formula  space group  system  theory  remark  result  expt.
ScLaLuAlO<sub>6</sub>  R3  -  SevenNet-l3i5 (machine-learned potential)  -  heat of formation -3.4 eV atom⁻¹  -
Zn2ZrTiO6  C2/m  -2% biaxial strain in the (001) plane  PET-OMat-S (machine-learned potential)  -  strain energy per atom 7.049 meV/atom; average in-plane normal stress (+ tensile, − compressive) -4.409 GPa  -
Sr<sub>2</sub>HfTiO<sub>6</sub>  P4/mmm  at 6 GPa  revPBE  -  cell volume per atom 13 Å^3/atom  -
Ga<sub>3</sub>P<sub>2</sub>As  P3m1  -  GW (G₀W₀@PBE)  -  calculated bandgap 1.8 eV  -
SiSn  P-3m1  -  MS2  -  heat of formation 0.3 eV atom⁻¹  -
Zr<sub>2</sub>Fe<sub>2</sub>AsI  R3m  -  DFT-r2SCAN  -  effective mass of electrons 0.57 m_0  -
Ba<sub>2</sub>PbHfO<sub>6</sub>  P4/mmm  -  r2SCAN+rVV10  -  effective mass of electrons 0.21 m_0  -
aluminum orthophosphate  I-4  -  SevenNet-l3i5+D3(BJ) (machine-learned potential)  -  cell volume per atom 15 Å^3/atom  volume = 12.94 Å³/atom (diffraction)
SnSiO4  C2  -2.4% biaxial strain in the (010) plane  DFT-PBE  -  effective mass of electrons 0.63 m_0  -
Ta3Si5  Pmmm  -  DFT-r2SCAN  -  DOS near E<sub>F</sub> (about ±0.2 eV) 0.333 states/eV per atom  -
HfZr<sub>2</sub>N<sub>3</sub>  P2/m  +1.5% biaxial strain in the (001) plane, other dimensions held  DFT-PBE  -  DOS near E<sub>F</sub> (about ±0.4 eV) 0.337 states/eV per atom; strain energy per atom 9.547 meV/atom; average in-plane normal stress (+ tensile, − compressive) 8.158 GPa  -
Zr<sub>6</sub>NbGeO<sub>16</sub>  C2  -  DFT-PBEsol  doubtful: it includes the strain energy of another functional's geometry  heat of formation -3.2 eV atom⁻¹  -
Cu<sub>2</sub>ZnSnO<sub>4</sub>  P4mm  -  r2SCAN+D3(BJ)  -  cell volume per atom 14 Å^3/atom  -
Mn2AsBr  R3m  -  DFT-PBEsol  -  net magnetic moment μ 0.0 μB/atom  -
SnGeSe<sub>4</sub>  I-4  -  MS2  -  cell volume per atom 30 Å^3/atom  -
ReMo3Se8  Imm2  -  rev-vdW-DF2  -  heat of formation -0.5 eV atom⁻¹  -